Calculated properties

Crystal	Symmetry	Case	Theory	Remark	Calculated smallest direct gap [eV]	observed
orthorhombic SrSi6N8	Imm2	uniaxial strain ∥ [001]: -4.5%	GLLB-SC	-	6.164	-
rhombohedral gallium monosulfide (GaS)	R-3m	under biaxial strain of +2.4% in the (0001) plane, other dimensions fixed	DFT-LDA	-	0.981	GaS (3-layer polytype, R-3m): band gap 2.55 eV (film, room-temperature photoluminescence)
t-tellurium	-	under biaxial strain of +0.75% in the (0001) plane	PBE+D3(BJ)	doubtful: the gap is so narrow that the bands may be crossed or inverted	0.055	unstrained Te (P3221): band gap 0.33 eV
monoclinic K3GaSe3	P21/c	-	HSE06@PBE	-	3.041	-
monoclinic SiGe	Pm	-	rSCAN	-	0.836	-
rhombohedral InAlSb2	R3m	shear strain of +6.75% between the [11-20] and [0001] directions	GW (G0W0 from PBE)	-	0.386	-
monoclinic BiSbSe3	Cm	-	HSE06 hybrid DFT	doubtful: the step to a band edge, which was taken from another method's bands, may not hold here	0.634	-
monoclinic Ca2VN3	C2/c	under biaxial strain of +0.75% in the (001) plane	DFT (PBE)	-	1.848	-
fluorite-type SiO2	Fm-3m	-	DFT (PBEsol)	-	1.888	SiO2 (P42/mnm): optical gap 8.75 eV (single crystal, 290 K, optical absorption threshold)
tetragonal TaSbO5	I4mm	P = 20 GPa	AM05	-	1.473	-
monoclinic Ge3Si3N8	Pm	uniaxial strain ∥ [001]: +0.5%	DFT (PBEsol)	-	3.200	-
WSe2	-	sheet, +0.5% biaxial strain in its plane	r2SCAN meta-GGA	-	1.584	-
monoclinic magnesium metagermanate (MgGeO3)	Cm	uniaxial strain ∥ [100]: +0.5%	DFT (PBEsol)	-	0.330	unstrained MgGeO3 (Pbca): optical gap 5.68 eV (polycrystal, 295 K, diffuse reflectance)
tetragonal Ba2PbHfO6	P4/mmm	-	r2SCAN+rVV10	-	2.010	-
HfGeO4	I41/a	+2.25% uniaxial strain along [110]	r2SCAN meta-GGA	-	4.976	-
orthorhombic RbPbI2Br	Pmmm	p = 1.5 GPa, initial space group Pmmm	r2SCAN meta-GGA	-	2.578	-
monoclinic sodium phosphate dibasic (Na2HPO4)	P21	uniaxial strain ∥ [010]: +0.5%	r2SCAN meta-GGA	-	5.774	-
Hf3ZrS8	P-4m2	on the lattice of Hf3TiS8	HSE06 hybrid DFT	-	1.494	-
WMoSe4	-	atomically thin sheet, in-plane strain: +2%, biaxial	PW91	-	1.292	-
BaSrHf2O6	Fm-3m	-0.5% biaxial strain in the (111) plane	HSE06@PBE	-	5.367	-
rhombohedral Au6GaAlF12	R-3m	P = 20 GPa	HSE06@PBE	-	1.436	-
tetragonal hafnium zirconate (HfZrO4)	I41/a	-	PBE0@PBE	-	7.001	-
orthorhombic BeS2	Cccm	under biaxial strain of +4.5% in the (001) plane	PBE+D3	-	0.995	-
tetragonal GeSiO4	I-4	-	GW (G0W0 from PBE)	-	7.776	-
monoclinic NaLiIr2O4	P2/m	under biaxial strain of -2.4% in the (010) plane	HSE06@PBE	-	3.204	-
NaBiTi2O6	R3	-	HSE06 hybrid DFT	-	4.153	NaBiTi2O6 (alloy, R3c): band gap 3.26 eV (diffuse reflectance)
spinel CdAl2S4	Fd-3m	-	HSE06 hybrid DFT	-	3.555	CdAl2S4 (I-4): band gap 3.94 eV (single crystal, 85 K, transmittance and reflectance)
rhombohedral Lu3GaO6	R3	fixed In3GaO6 cell	r2SCAN meta-GGA	-	4.910	-
monoclinic Hf2TiGeO8	Cm	under biaxial strain of +1% in the (001) plane	r2SCAN+rVV10	-	3.418	-
monoclinic TaVO5	P21/m	P = 20 GPa	r2SCANh	-	3.011	-
trigonal Ca2BiCl	P3m1	-	GW (G0W0 from PBEsol)	-	1.509	-
rhombohedral Pb3HgSe4	R-3m	-	DFT (PBEsol)	-	0.310	-